Calculated properties

compound & space group & case & observed & theory & remark & result \\
\hline
rhombohedral ordered GeS$_{0.5}$Se$_{0.5}$ & R$\bar{3}$m, no. 166 & - & - & rev-vdW-DF2 & - & elastic Debye temperature 362.9 K \\
layered lithium cobalt dioxide & - & biaxially strained by -1.5% in the (11$\bar{2}$0) plane & - & GLLB-SC & - & mean electron mass 1.78 m_e \\
monoclinic InGa$_{2}$Al$_{3}$Sb$_{6}$ & Cm, no. 8 & - & - & PET-MAD-S 1.6 (machine-learned potential) & - & shear modulus (Hill average) 25.56 GPa; Young's modulus (Hill average) 65.19 GPa \\
hexagonal ZnTe (zinc telluride) & P6$_{3}$/mmc, no. 194 & - & - & PBE & - & density of states within about 0.2 eV of the Fermi level 0.283 states/eV per atom; mean Fermi velocity 5.063 10⁵ m/s; energy relative to the zinc blende structure 314.3 meV/atom \\
AuCu3-type YSn$_{3}$ & Pm$\bar{3}$m, no. 221 & uniaxial strain ∥ [111]: -2.4% & - & optB88-vdW & doubtful & density of states within about 0.2 eV of the Fermi level 0.520 states/eV per atom \\
MgSnBr$_{6}$ & - & nanosheet & - & PBE & - & ionization energy 7.32 eV \\
orthorhombic Ni$_{3}$Au & Imm2, no. 44 & - & - & EAM (force field) & without LO-TO splitting & top optical phonon 252 cm-1 \\
tetragonal Rb$_{2}$SnBr$_{4}$Cl$_{2}$ & I4/mmm, no. 139 & - & - & LDA & - & volume 29.1 Å³/atom \\
rutile tin(IV) oxide & - & - & C11 261.7 GPa (cassiterite (rutile structure), 298 K), C12 177.2 GPa (cassiterite (rutile structure), 298 K), C13 155.5 GPa (single crystal), C33 449.6 GPa (single crystal), C44 103.1 GPa (single crystal, 300 K) & PET-OMat-S (machine-learned potential) & - & elastic constant C11 -73.22 GPa; elastic constant C12 420.4 GPa; elastic constant C13 126.8 GPa; elastic constant C33 370.6 GPa; elastic constant C44 85.84 GPa \\
BeHg2ZnTe4 & Pmm2 & - & - & PBEsol & - & energy of formation -0.21 eV/atom \\
tetragonal MgHfS$_{3}$ & P4mm, no. 99 & - & - & PBEsol & - & energy of formation -1.17 eV/atom \\
hexagonal WC (tungsten monocarbide) & P6$_{3}$mc, no. 186 & - & - & SCAN & - & density of states within about 0.2 eV of the Fermi level 0.239 states/eV per atom; mean Fermi velocity 3.535 10⁵ m/s \\
ZrTi3S8 & C222 & - & - & GFN1-xTB (tight binding) & - & volume 20.5 Å³/atom \\
Cs3CoBr5 & I4/mcm & +1% biaxial strain in the (001) plane & unstrained Cs3CoBr5 (I4/mcm): volume 37.39 Å³/atom (diffraction) & LDA & - & volume 35.3 Å³/atom \\
h-boron nitride & P6$_{3}$/mmc, no. 194 & shear strain of +0.75% between the [11$\bar{2}$0] and [1$\bar{1}$00] directions & BN (hexagonal layered, P63/mmc): smallest direct gap 6.36 eV (film, 300 K, photocurrent excitation spectroscopy) & HSE06@PBE & - & calculated smallest direct gap 4.839 eV \\
tetragonal Ba$_{2}$TiSnO$_{6}$ & P4/mmm, no. 123 & - & - & PBEsol & doubtful: it includes the strain energy of another functional's geometry & energy of formation -2.82 eV/atom \\
fluorite-type platinum dialuminide & - & biaxially strained by +1% in the (001) plane & - & RPBE & - & lowest optical phonon at the zone centre (negative if imaginary) 221.7 cm⁻¹ \\
monoclinic ZnCd$_{2}$Hg$_{3}$S$_{3}$Te$_{3}$ & Cm, no. 8 & biaxially strained by +0.5% in the (001) plane & - & r2SCAN & - & calculated band gap 0.00 eV \\
trigonal Ga$_{4}$TeSe$_{2}$S & P3m1, no. 156 & - & - & PBE+D3(BJ) & doubtful: the gap is so narrow that the bands may be crossed or inverted & calculated band gap 0.04 eV \\
rhombohedral Al$_{4}$PAs$_{2}$Sb & R3m, no. 160 & uniaxial strain ∥ [0001]: -0.5% & - & PBEsol & - & volume 23.7 Å³/atom \\
AlIn$_{4}$GaTe$_{3}$Se$_{3}$ & - & nanosheet & - & PBE & - & calculated smallest direct gap 1.602 eV \\
hexagonal Mn$_{2}$V$_{3}$O$_{8}$ & P6$_{3}$mc, no. 186 & - & - & PBE+U & - & volume 11.7 Å³/atom \\
rhombohedral InGaAsSb & R3m, no. 160 & - & - & revPBE & without LO-TO splitting & top optical phonon 209 cm-1 \\
Ba1 Hf2 O6 Sr1 & Imm2 & - & - & PBEsol & - & volume 13.9 Å³/atom \\
InN (indium mononitride) & - & uniaxial strain ∥ [0001]: +3% & - & PET-OMat-S (machine-learned potential) & - & energy relative to the unstrained cell 7.382 meV/atom; uniaxial stress, positive in tension 5.175 GPa \\
orthorhombic Hf$_{2}$ZrTiN$_{4}$ & Pmm2, no. 25 & biaxially strained by -1% in the (001) plane & - & PBE & - & longest distance from N to its first shell of neighbours 2.310 Å; strain normal to the (001) plane 0.702 % \\
orthorhombic LiAg$_{3}$O$_{2}$ & Ibam, no. 72 & biaxially strained by +2% in the (001) plane & - & PBE & - & mean electron mass 1.20 m_e \\
orthorhombic PbSi$_{3}$Ge$_{4}$ & Amm2, no. 38 & shear strain of +2.25% between the [001] and [010] directions & - & PBE & - & mean distance to the nearest neighbour 2.460 Å; shortest distance from Si to its first shell of neighbours 2.390 Å; longest distance from Si to its first shell of neighbours 2.557 Å \\
monoclinic ordered Ga$_{0.75}$Al$_{0.25}$N & Pm, no. 6 & - & - & LDA & - & mean electron mass 0.21 m_e \\
AlN (aluminium nitride) & - & -2.4% biaxial strain in (0001), no Poisson relaxation & AlN (F-43m): highest zone-centre phonon 646 cm⁻¹ (film, infrared spectroscopic ellipsometry) & MEAM (force field) & without LO-TO splitting & top optical phonon 888 cm-1 \\
rhombohedral ordered Ba$_{0.5}$Ca$_{0.5}$F$_{2}$ & R$\bar{3}$m, no. 166 & +1.5% biaxial strain in (11$\bar{2}$0), no Poisson relaxation & - & PBEsol & - & mean electron mass 0.50 m_e \\
orthorhombic Sr$_{2}$MnAlO$_{5}$ & Ima2, no. 46 & - & - & PBE+U & - & volume 13.2 Å³/atom \\